Within PET-MAD-S 1.6 (machine-learned potential), Hf2VNbN4 in P-6m2 is found to have an average volume per atom of 10.5 A^3/atom.

Experiment gives unstrained AsCu3S4 (Pmn21) a volume of 18.27 Å³/atom (diffraction). AsCu3S4 in Pmn2_1 ((001) plane strained biaxially by +1.6%) was studied in PBEsol+D3(BJ), where its average volume per atom equals 17.8 A^3/atom.

Within optB88-vdW, AuLiO in Fddd (-0.75% [100] uniaxial strain) (remark: doubtful: it relaxed to a cell whose proportions differ from the given one's by over 8%) is found to have an average volume per atom of 13.0 A^3/atom.

Within PET-OMat-S (machine-learned potential), GeMn4S8 in F-43m is found to have an average volume per atom of 16.4 A^3/atom.

Within PET-MAD-S 1.6 (machine-learned potential), NaLiGa2Te4 in I-42m is found to have an average volume per atom of 32.0 A^3/atom.

Ge2Si3Sn in Imm2 (-1.6% [100] uniaxial strain) was studied in PBEsol, where its average volume per atom equals 22.9 A^3/atom.

AsIn2N in P-4m2 (4 GPa) was studied in PET-OMat-S (machine-learned potential), where its average volume per atom equals 21.1 A^3/atom.

ScAlN2 in R-3m was studied in PBEsol, where its average volume per atom equals 9.8 A^3/atom.

Within MACE-MPA-0 (machine-learned potential), In6Sn in C2/m ((001) plane strained biaxially by +1.5%) (remark: doubtful: it relaxed to a cell whose proportions differ from the given one's by over 8%) is found to have an average volume per atom of 27.6 A^3/atom.

Within PBEsol, Mg6S7Zn in R-3m (+1% [0001] uniaxial strain) is found to have an average volume per atom of 17.2 A^3/atom.

As3In4Sb in Pmm2 was studied in LDA, where its average volume per atom equals 28.7 A^3/atom.

HgTe2Zn in P3m1 was studied in TPSS, where its average volume per atom equals 32.7 A^3/atom.